{"formula": "Ta4VC4 (tantalum vanadium carbide)", "sg": "I4/m, no. 87", "xc": "MACE-MPA-0 (machine-learned potential)", "VRH shear modulus G [GPa]": 153.1, "polycrystalline Young's modulus (Hill) [GPa]": 382.8, "elastic constant C11 [GPa]": 416.4, "elastic constant C12 [GPa]": 141.2, "elastic constant C13 [GPa]": 145.4, "elastic constant C33 [GPa]": 649.2}
{"formula": "LuOH", "sg": "F-43m, no. 216", "xc": "DFT-PBEsol", "bulk modulus B [GPa]": 143}
{"formula": "Co-Ni-Sn compound Co2NiSn", "sg": "P4/mmm, no. 123", "xc": "RPA@PBEsol", "remark": "doubtful: it includes the strain energy of another functional's geometry", "formation energy [eV/atom]": 0.01}
{"formula": "NaLaTi2O6", "sg": "P4/mmm", "case": "+1% biaxial strain in the (100) plane", "xc": "DFT-PBEsol", "remark": "doubtful", "hole effective mass (harmonic mean over directions) [m₀]": 1.212}
{"formula": "rock-salt lead telluride", "xc": "DFT (LDA)", "average volume per atom [Å³/atom]": 32.2, "expt.": "volume 29.18 Å³/atom (diffraction)"}
{"formula": "Bi4Te3 (bismuth telluride)", "sg": "R-3m, no. 166", "xc": "r2SCAN+D3(BJ)", "formation energy [eV/atom]": -0.19}
{"formula": "wurtzite mercury sulfide", "xc": "DFT (LDA)", "VRH shear modulus G [GPa]": 16.92, "polycrystalline Young's modulus (Hill) [GPa]": 47.50, "elastic constant C33 [GPa]": 100.3, "elastic constant C44 [GPa]": 14.13, "polycrystalline shear wave velocity [km s⁻¹]": 1.457, "Debye temperature from elastic constants [K]": 169.8, "expt.": "HgS (cinnabar, P3121): transverse speed of sound 1.27 km/s; HgS (phase not stated): Debye temperature 152 K (calorimetric, extrapolated to 0 K)"}
{"formula": "In5Ga3Te8 (indium gallium telluride)", "sg": "Pm, no. 6", "xc": "DFT-PBEsol", "average volume per atom [Å³/atom]": 27.7}
{"formula": "MgAgAs-type TiPtGe", "case": "+1.2% biaxial strain in the (110) plane", "xc": "DFT-HSE06", "computed minimum direct band gap [eV]": 2.450, "hole effective mass (harmonic mean over directions) [m₀]": 0.595, "strain-induced change in total energy [meV atom⁻¹]": 4.592, "avg. in-plane stress (+ = tension) [GPa]": 3.457}
{"formula": "Ba5As2OSe", "sg": "P4/mmm, no. 123", "case": "on the lattice of Ba5Sb2OSe", "xc": "MACE-MPA-0 (machine-learned potential)", "bulk modulus B [GPa]": 25}
{"formula": "Fe3CoPd2Ni6", "sg": "P4mm", "case": "+1% biaxial strain in the (110) plane", "xc": "PET-OMat-S (machine-learned potential)", "average volume per atom [Å³/atom]": 12.0}
{"formula": "Cs2BaZn2Se4 (cesium barium zinc selenide)", "sg": "C2/m, no. 12", "xc": "DFT-PBEsol", "average volume per atom [Å³/atom]": 32.1}